First-principles data

hybrid DFT (HSE06) gives the (11-20) facet of 3R-CuLaO2 (3.9 Å slab) a calculated band gap of 3.69 eV.

DFT (LDA) gives a neutral vacant Y site in TlY3P4 [Pm-3m, #221] (32-atom cell, μi = μi(pure element)) (remark: doubtful: it includes the strain energy of another functional's geometry) a defect formation energy of 5.64 eV.

r2SCAN+D3(BJ) gives a 2D sheet of 1T'-MoTe2 (1-layer) a work function of 4.66 eV. Experimentally, MoTe2 (1T' (monoclinic), P21/m) has a work function of 4.5 eV (film, UPS).

HSE06@PBE gives a 2D sheet of As4S3Se3 [Cm, #8] (1-layer) an electron affinity of 4.18 eV.

DFT (PBEsol) predicts that ScLi3 [Immm, #71] has a mean distance from Li to its 12 nearest neighbours of 3.091 Å.

DFT (r2SCAN) predicts that SrGeTeS6 [P312, #149] (remark: doubtful: it includes the strain energy of another functional's geometry) has an energy of formation of -0.46 eV/atom.

DFT (PBE) gives a neutral N interstitial defect in β-MoB2 (in the molybdenum-rich limit, using a cell of 24 atoms) a defect formation energy of 3.25 eV.

DFT (PBEsol) predicts that MgTe3 [P-42_1m, #113] has a volume of 32.8 Å³/atom.

DFT (LDA) gives Si12C10SnGe [Amm2] (remark: doubtful: it includes the strain energy of another functional's geometry) an energy of mixing from Si6C5Ge and Si6C5Sn in the Pmm2 structure of 3.155 meV/atom.

DFT (PBEsol) predicts that Mg2CdZn3O6 [R3] (remark: doubtful) has a hole mass (harmonic mean over directions) of 0.623 m_e.

DFT (PBEsol) predicts that a neutral vacant Si site in C40 CrSi2 (calculated in a cell of 27 atoms) (remark: doubtful: the moment doesn't fit the electron count, so bands are partly filled on this k-mesh) has a net spin moment of the cell of 3.003 μB and a largest spin moment on one atom of 0.611 μB.

DFT (PBE) gives a sheet of Hf2ZrS3Se3 an ionization energy of 5.81 eV.

PET-OMat-S (machine-learned potential) predicts that PbCd3Cs4Br12 [Im-3m, #229] has a volume of 37.3 Å³/atom.

PBE0@PBE predicts that Na3KH4 [Pm-3m, #221] has a calculated band gap of 4.67 eV.

DFT (PBEsol) gives β-AuTi3 [Pm-3n, #223] a density of states within about 0.4 eV of the Fermi level of 1.079 states/eV per atom.

DFT (PBE) gives the (010) facet of ZrHfSi2 [P2_1/c, #14] (13.8 Å slab) a density of states within about 0.2 eV of the Fermi level of 0.472 states/eV per atom.